Simulation summary

[PET-MAD-S 1.6+D3(BJ) (machine-learned potential)] chalcopyrite CdGeP₂, uniaxial strain ε = +0.75% along [100]: volume per atom = 22.2 A^3/atom [experimental value: unstrained CdGeP2 (I-42d): volume = 22.15 Å³/atom (diffraction)]
[GGA-PBEsol] WP [P-6m2, No. 187]: C13 = 187.0 GPa, C33 = 549.0 GPa, C44 = 190.7 GPa
[GGA-PBEsol] GaScO₃ [Pnma, No. 62]: electron effective mass m* = 0.54 m0
[GGA-PBE] SnSi₃ [Pmma, No. 51]: first-shell Si bond distance (max.) = 2.575 Å
[GGA-PBEsol] CoFe [P-6m2, No. 187]: density of states within about 0.2 eV of the Fermi energy = 1.738 states/eV per atom, Fermi velocity averaged over the Fermi surface = 2.543 10⁵ m/s
[SevenNet-l3i5 (machine-learned potential)] GaB₅N₄Sb₂ [Amm2, No. 38] (remark: doubtful: it includes the strain energy of another functional's geometry): heat of formation = 0.03 eV per atom
[GGA-PBEsol] VHfSe₄, ultrathin sheet, at the lattice parameters of HfVS₄: density of states within about 0.2 eV of the Fermi energy = 0.538 states/eV per atom, spin polarization around the Fermi energy = 36.33 %, largest on-site spin moment = 0.821 μ_B
[HSE06@PBE] AlGaN₂ [P3m1, No. 156], -1.6% (0001) biaxial strain: calculated min. direct gap = 3.989 eV
[SevenNet-0 (machine-learned potential)] NbMoCSi [P3m1], P3m1 order with 57% unlike pairs: energy relative to the P3m1 ordering with 14% unlike pairs = -28.50 meV atom⁻¹
[EAM (force field)] CoFe₇ [Im-3m, No. 229], +2.4% (001) biaxial strain: energy relative to the unstrained structure = 7.934 meV atom⁻¹, mean in-plane stress σ_∥ (positive = tensile) = 4.568 GPa
[GGA-PBEsol] VBiO₄ [P-4m2, No. 115] (remark: doubtful: it includes the strain energy of another functional's geometry): heat of formation = -1.48 eV per atom
[PET-MAD-S 1.6 (machine-learned potential)] InAl₃Zn₂Se₈ [C2, No. 5]: heat of formation = -0.94 eV per atom